Simulation summary

compound & symmetry & case & method & remark & result & measured \\
\hline
CsMg$_{2}$Hg$_{2}$As$_{3}$ & Pmmm, #47 & - & HSE06 & - & calculated electronic band gap 0.65 eV & - \\
NbRh$_{4}$Al & F$\bar{4}$3m, #216 & at the lattice parameters of NbCo$_{4}$Al & PBEsol & - & calculated electronic band gap 0.00 eV & - \\
3R-TaS$_{2}$ & - & (0001)-plane biaxial strain: +1% & rev-vdW-DF2 & - & density of electronic states g(E) within roughly 0.2 eV on either side of the Fermi level 0.807 states/eV per atom; average electron speed at the Fermi level 2.526 10⁵ m/s; energy relative to the unstrained structure 2.994 meV atom⁻¹; average in-plane stress (tensile positive) 2.527 GPa & - \\
Ga$_{2}$GeN & P6$_{3}$/mmc, #194 & - & r2SCAN & - & volume per atom 13.9 Å3/atom & - \\
HgI & I4/mmm, #139 & under an applied pressure of 2 GPa & HSE06+D3 & - & volume per atom 32.9 Å3/atom & HgI (I4/mmm) at ambient pressure: volume 35.39 Å³/atom (diffraction) \\
TiNb$_{3}$S$_{4}$Se$_{4}$ & P3m1, #156 & under an applied pressure of 3 GPa & HSE06+D3(BJ) & - & calculated electronic band gap 0.00 eV & - \\
Cd$_{2}$Al$_{3}$ & P$\bar{3}$m1, #164 & - & r2SCAN & - & D$_{calc}$ 4.769 g cm⁻³; mean nearest-neighbour (NN) spacing 2.770 angstrom; a 4.407 angstrom; length of lattice vector c 6.330 angstrom; ⟨d$_{NN}$⟩ (Cd site, 8-fold coordination) 2.887 angstrom & - \\
Hf$_{2}$SSe$_{3}$ & P3m1, #156 & - & rev-vdW-DF2 & - & volume per atom 24.1 Å3/atom & - \\
C2H6N10O2 & P-1 & +2% biaxial strain in the (001) plane & rVV10 & - & calculated minimum vertical band gap 3.182 eV & - \\
Ti3NbAl2 & P4/mmm & - & revTPSS & - & volume per atom 16.3 Å3/atom & - \\
Fe$_{3}$Ru$_{2}$Pt$_{4}$Ni$_{3}$ & P2/m, #10 & - & PET-OMat-S (machine-learned potential) & not the ground state & compression modulus 87 GPa & - \\
TiMo2TaTe8 & P-6m2 & - & LDA & - & density of electronic states g(E) within roughly 0.4 eV on either side of the Fermi level 0.442 states/eV per atom & - \\